When ordered SrMgSi0.25Ge0.75 (Pm) is calculated with PET-OMAD-S (machine-learned potential), the shear modulus (Hill average) is 31.99 GPa, the Young's modulus (Hill average) is 76.20 GPa, the highest zone-centre vibration of the computed cell is 262.1 cm⁻¹, the energy of mixing from SrMgSi and SrMgGe in the Pnma structure is -0.168 meV/atom, the Poisson's ratio (Hill average) is 0.191 and the longitudinal speed of sound in a polycrystal is 4.671 km/s. When CuHg2GaSeS3 (P1) is calculated with DFT-PBEsol, the shear modulus (Hill average) is 23.16 GPa, the Young's modulus (Hill average) is 62.42 GPa, the highest zone-centre vibration of the computed cell is 332.1 cm⁻¹, the energy of mixing from CuHg2GaSe4 and CuHg2GaS4 in the I-4 structure is 2.453 meV/atom, the Poisson's ratio (Hill average) is 0.348 and the longitudinal speed of sound in a polycrystal is 3.876 km/s. We ran PET-OMat-S (machine-learned potential) on BeAl2SiN4 (I-42m) and found that its shear modulus (Hill average) is 141.4 GPa, its Young's modulus (Hill average) is 344.4 GPa, its elastic constant C11 is 317.1 GPa, its elastic constant C12 is 141.3 GPa, its elastic constant C13 is 144.2 GPa and its elastic constant C33 is 341.1 GPa. When Ba2PdO4 (Cmmm) is calculated with DFT (LDA), the shear modulus (Hill average) is 36.77 GPa, the Young's modulus (Hill average) is 97.59 GPa, the Poisson's ratio (Hill average) is 0.327, the longitudinal speed of sound in a polycrystal is 4.995 km/s, the transverse speed of sound in a polycrystal is 2.533 km/s and the elastic Debye temperature is 320.0 K. When Ga2SSe2 (Imm2) is calculated with DFT-PBEsol, the shear modulus (Hill average) is 21.25 GPa, the Young's modulus (Hill average) is 52.33 GPa, the Poisson's ratio (Hill average) is 0.232, the longitudinal speed of sound in a polycrystal is 3.613 km/s and the transverse speed of sound in a polycrystal is 2.135 km/s. When ordered In0.5Al0.5P0.25Sb0.75 (P3m1) is calculated with DFT-PBEsol, the shear modulus (Hill average) is 25.27 GPa, the Young's modulus (Hill average) is 65.34 GPa, the elastic constant C11 is 88.38 GPa, the elastic constant C12 is 38.09 GPa, the elastic constant C13 is 27.93 GPa and the elastic constant C33 is 108.1 GPa. We ran DFT-PBEsol on ordered Zn0.25Hg0.75S0.5Se0.5 (C2) and found that its shear modulus (Hill average) is 18.14 GPa, its Young's modulus (Hill average) is 49.38 GPa, its highest zone-centre vibration of the computed cell is 290.3 cm⁻¹, its energy of mixing from Hg2SSe and Zn2SSe in the I-42d structure is 7.159 meV/atom, its Poisson's ratio (Hill average) is 0.361 and its longitudinal speed of sound in a polycrystal is 3.377 km/s. We ran MACE-MPA-0 (machine-learned potential) on RbKAuSb (Ama2) and found that its shear modulus (Hill average) is 7.66 GPa, its Young's modulus (Hill average) is 20.18 GPa, its Poisson's ratio (Hill average) is 0.318, its longitudinal speed of sound in a polycrystal is 2.397 km/s, its transverse speed of sound in a polycrystal is 1.238 km/s and its elastic Debye temperature is 124.0 K. When Rb2AgAuTe2 (P-6m2) is calculated with hybrid DFT (HSE06), the shear modulus (Hill average) is 15.01 GPa, the Young's modulus (Hill average) is 37.86 GPa, the elastic constant C11 is 71.46 GPa, the elastic constant C12 is 32.57 GPa, the elastic constant C13 is 9.08 GPa and the elastic constant C33 is 28.70 GPa. We ran PET-MAD-S 1.6 (machine-learned potential) on WIr3O8 (R-3) and found that its shear modulus (Hill average) is 151.1 GPa, its Young's modulus (Hill average) is 379.7 GPa, its elastic constant C11 is 493.4 GPa, its elastic constant C12 is 129.0 GPa, its elastic constant C13 is 177.9 GPa and its elastic constant C33 is 390.1 GPa. When YGe2NbO8 (I-4) is calculated with DFT-PBEsol, the shear modulus (Hill average) is 76.77 GPa, the Young's modulus (Hill average) is 204.8 GPa, the elastic constant C11 is 373.8 GPa, the elastic constant C12 is 168.6 GPa and the elastic constant C13 is 130.1 GPa. We ran PET-MAD-S 1.6 (machine-learned potential) on HfZrN2 (P63/mmc) and found that its shear modulus (Hill average) is 158.2 GPa, its Young's modulus (Hill average) is 381.8 GPa, its elastic constant C11 is 418.8 GPa, its elastic constant C12 is 106.3 GPa, its elastic constant C13 is 121.9 GPa and its elastic constant C33 is 411.6 GPa. We ran MACE-MPA-0 (machine-learned potential) on MgCu5 (Cmmm) and found that its shear modulus (Hill average) is 41.28 GPa, its Young's modulus (Hill average) is 109.7 GPa, its Poisson's ratio (Hill average) is 0.329, its longitudinal speed of sound in a polycrystal is 4.710 km/s, its transverse speed of sound in a polycrystal is 2.376 km/s and its elastic Debye temperature is 337.8 K. We ran DFT-PBEsol on BeCdSeTe (I212121) and found that its shear modulus (Hill average) is 25.78 GPa, its Young's modulus (Hill average) is 67.05 GPa, its Poisson's ratio (Hill average) is 0.300, its longitudinal speed of sound in a polycrystal is 4.031 km/s and its transverse speed of sound in a polycrystal is 2.154 km/s. When In2AsPSe8 (P1) is calculated with rVV10, the shear modulus (Hill average) is 7.99 GPa, the Young's modulus (Hill average) is 21.58 GPa and the Poisson's ratio (Hill average) is 0.351. When SnGe4Si7 (P3m1) is calculated with DFT-PBEsol, the shear modulus (Hill average) is 45.60 GPa, the Young's modulus (Hill average) is 114.5 GPa, the elastic constant C11 is 141.1 GPa, the elastic constant C12 is 52.95 GPa, the elastic constant C13 is 38.08 GPa and the elastic constant C33 is 163.8 GPa. We ran PET-OMat-S (machine-learned potential) on Sc2TiSe4 (Cmmm) and found that its shear modulus (Hill average) is 38.94 GPa, its Young's modulus (Hill average) is 96.50 GPa, its Poisson's ratio (Hill average) is 0.239, its longitudinal speed of sound in a polycrystal is 4.852 km/s, its transverse speed of sound in a polycrystal is 2.841 km/s and its elastic Debye temperature is 333.2 K. When GaNbO4 (F-43m) is calculated with SevenNet-0 (machine-learned potential), the shear modulus (Hill average) is 15.21 GPa, the Young's modulus (Hill average) is 42.96 GPa, the elastic constant C11 is 93.84 GPa, the elastic constant C12 is 75.12 GPa, the elastic constant C44 is 21.07 GPa and the Poisson's ratio (Hill average) is 0.412. We ran PET-OMat-S (machine-learned potential) on In4NP2Sb (P3m1) and found that its shear modulus (Hill average) is 21.26 GPa, its Young's modulus (Hill average) is 56.36 GPa, its elastic constant C11 is 77.08 GPa, its elastic constant C12 is 38.91 GPa, its elastic constant C13 is 36.98 GPa and its elastic constant C33 is 108.9 GPa. We ran MACE-MPA-0 (machine-learned potential) on InGeO3 (P-31m) and found that its shear modulus (Hill average) is 46.10 GPa, its Young's modulus (Hill average) is 119.7 GPa, its elastic constant C11 is 173.8 GPa, its elastic constant C12 is 74.12 GPa, its elastic constant C13 is 59.27 GPa and its elastic constant C33 is 160.3 GPa. When FePt5 (Cmmm) is calculated with PET-OMat-S (machine-learned potential), the shear modulus (Hill average) is 72.77 GPa, the Young's modulus (Hill average) is 191.7 GPa, the Poisson's ratio (Hill average) is 0.317, the longitudinal speed of sound in a polycrystal is 3.797 km/s, the transverse speed of sound in a polycrystal is 1.964 km/s and the elastic Debye temperature is 264.7 K. We ran SevenNet-l3i5 (machine-learned potential) on SrPb2SnTe4 (P2/m) and found that its shear modulus (Hill average) is 18.56 GPa, its Young's modulus (Hill average) is 47.07 GPa, its Poisson's ratio (Hill average) is 0.268, its longitudinal speed of sound in a polycrystal is 2.986 km/s, its transverse speed of sound in a polycrystal is 1.681 km/s and its elastic Debye temperature is 169.0 K. We ran SevenNet-0 (machine-learned potential) on YRhInGa4 (P4/mmm) and found that its shear modulus (Hill average) is 18.60 GPa, its Young's modulus (Hill average) is 51.76 GPa, its elastic constant C11 is 107.4 GPa, its elastic constant C12 is 56.50 GPa, its elastic constant C13 is 66.94 GPa and its elastic constant C33 is 124.2 GPa. When BeO (P63/m) is calculated with DFT-PBEsol, the shear modulus (Hill average) is 98.33 GPa, the Young's modulus (Hill average) is 248.0 GPa, the elastic constant C11 is 285.7 GPa, the elastic constant C12 is 107.7 GPa and the elastic constant C13 is 104.1 GPa. In experiments on BeO (P63mc), the shear modulus is 168 GPa (isotropic average of measured elastic constants) and the Young's modulus is 380 GPa (ceramic, 298 K). We ran PET-OMat-S (machine-learned potential) on Co4Al3Si (Im-3m) and found that its shear modulus (Hill average) is 79.81 GPa, its Young's modulus (Hill average) is 209.6 GPa, its highest zone-centre vibration of the computed cell is 396.9 cm⁻¹, its energy of mixing from CoSi and CoAl in the Pm-3m structure is -31.40 meV/atom, its Poisson's ratio (Hill average) is 0.313 and its longitudinal speed of sound in a polycrystal is 6.809 km/s. We ran PET-OMat-S (machine-learned potential) on HfZr2Co6Sn3 (Immm) and found that its shear modulus (Hill average) is 83.32 GPa, its Young's modulus (Hill average) is 209.8 GPa, its Poisson's ratio (Hill average) is 0.259, its longitudinal speed of sound in a polycrystal is 5.176 km/s, its transverse speed of sound in a polycrystal is 2.950 km/s and its elastic Debye temperature is 391.7 K. When WRh4Al3 (P4/mmm) is calculated with PET-OMat-S (machine-learned potential), the shear modulus (Hill average) is 121.1 GPa, the Young's modulus (Hill average) is 306.1 GPa, the elastic constant C11 is 392.3 GPa, the elastic constant C12 is 109.8 GPa, the elastic constant C13 is 156.4 GPa and the elastic constant C33 is 318.0 GPa. When K3Sc3Se2STe3 (Cm) is calculated with PET-MAD-S 1.6 (machine-learned potential), the shear modulus (Hill average) is 27.33 GPa, the Young's modulus (Hill average) is 66.25 GPa, the highest zone-centre vibration of the computed cell is 286.2 cm⁻¹, the energy of mixing from KScSeTe and KScSTe in the R3m structure is 0.333 meV/atom, the Poisson's ratio (Hill average) is 0.212 and the longitudinal speed of sound in a polycrystal is 4.325 km/s. When Sr2AuBi (Fm-3m) is calculated with DFT (r2SCAN), the shear modulus (Hill average) is 22.02 GPa, the Young's modulus (Hill average) is 55.52 GPa, the elastic constant C11 is 83.72 GPa, the elastic constant C12 is 16.15 GPa and the elastic constant C44 is 16.42 GPa. When CdB2GeO6 (R-3) is calculated with DFT (r2SCAN), the shear modulus (Hill average) is 76.99 GPa, the Young's modulus (Hill average) is 200.2 GPa, the elastic constant C11 is 375.2 GPa, the elastic constant C12 is 130.7 GPa and the elastic constant C13 is 102.1 GPa. When Sn4PbGeSi2 (I-4) is calculated with PET-OMat-S (machine-learned potential), the shear modulus (Hill average) is 25.98 GPa, the Young's modulus (Hill average) is 64.80 GPa, the highest zone-centre vibration of the computed cell is 319.2 cm⁻¹, the energy of mixing from Sn2GeSi and Sn2PbSi in the I-42d structure is 14.00 meV/atom, the Poisson's ratio (Hill average) is 0.247 and the longitudinal speed of sound in a polycrystal is 3.785 km/s. When La3Zn3Si2Ge (R32) is calculated with PET-OMAD-S (machine-learned potential), the shear modulus (Hill average) is 47.30 GPa, the Young's modulus (Hill average) is 117.3 GPa, the highest zone-centre vibration of the computed cell is 330.4 cm⁻¹, the energy of mixing from LaZnSi and LaZnGe in the P-6m2 structure is -1.849 meV/atom, the Poisson's ratio (Hill average) is 0.240 and the longitudinal speed of sound in a polycrystal is 4.703 km/s.